Calculated properties

With PET-OMATPES (a learned potential that was trained on r2SCAN), at its own relaxed structure and not DFT's, we obtain for Cr₂₃C₆ (space group Fm3̄m) a heat of formation of -0.1 eV atom⁻¹. Experimentally, Cr23C6 (Fm-3m) has a formation enthalpy of -87.2 kcal/mol (298 K).
Calculations on Li₂PbGeS₄ (space group I4̄2m) with HSE06+D3 yield a heat of formation of -1.0 eV atom⁻¹.
Calculations on thorianite (thorium dioxide) with DFT-PBE yield a heat of formation of -3.9 eV atom⁻¹. As measured, it has a formation enthalpy of -1226.4 kJ/mol (fluorite, 298 K, combustion calorimetry).
Calculations on HoNiSb (space group F-43m) with hybrid DFT (HSE06) yield a heat of formation of -1.1 eV atom⁻¹.
Calculations on beta-uranium trioxide with BEEF-vdW, with its ensemble's spread yield a heat of formation of -3.0 eV atom⁻¹. Measurements on it find a formation enthalpy of -292.6 kcal/mol (β, 298 K, solution calorimetry).
Calculations on LiEuPSe4 (space group Ama2) with DFT-PBE yield a heat of formation of -0.9 eV atom⁻¹.
Calculations on chalcopyrite copper iron sulfide with DFT (r2SCAN) yield a heat of formation of -0.5 eV atom⁻¹. When it is measured, the formation enthalpy is -190.4 kJ/mol (tetragonal, 298 K).
With DFT-PBE, we obtain for C15 HfV₂ a heat of formation of 0.0 eV atom⁻¹.
With HSE06+D3, we obtain for diopside (CaMgSi2O6) (space group C2/c) a heat of formation of -3.1 eV atom⁻¹. When it is measured, the formation enthalpy is -3210.8 kJ/mol (diopside, 298.15 K).
Calculations on brown phase BaNd₂CuO₅ with DFT (LDA) yield a heat of formation of -2.9 eV atom⁻¹.
With BLYP, we obtain for alpha-molybdenum trioxide (space group Pnma) (remark: it relaxed far from the starting structure) a heat of formation of -2.1 eV atom⁻¹. Experimentally, MoO3 (Pnma) has a formation enthalpy of -745 kJ/mol (orthorhombic, 298 K).
With r2SCAN+rVV10, we obtain for ilmenite nickel titanate a heat of formation of -2.5 eV atom⁻¹. In the lab, NiTiO3 (R-3) shows a formation enthalpy of -2.492 eV/atom (298 K, Kubaschewski's thermochemical tables).
With revPBE, we obtain for NaYbP₂S₆ (space group P1̄) a heat of formation of -0.8 eV atom⁻¹.
Calculations on C14 Laves phase NbFe2 (space group P63/mmc) with HSE06+D3 yield a heat of formation of 0.1 eV atom⁻¹. Experiment gives it a formation enthalpy of -61.4 kJ/mol (C14).
With hybrid DFT (HSE06), we obtain for Rb₂CuVS₄ (space group Fddd) a heat of formation of -1.1 eV atom⁻¹.
With vdW-DF3-opt2, we obtain for tin(IV) fluoride (space group I4/mmm) a heat of formation of -2.5 eV atom⁻¹. Measurements on it find a formation enthalpy of -1188 kJ/mol (298.15 K).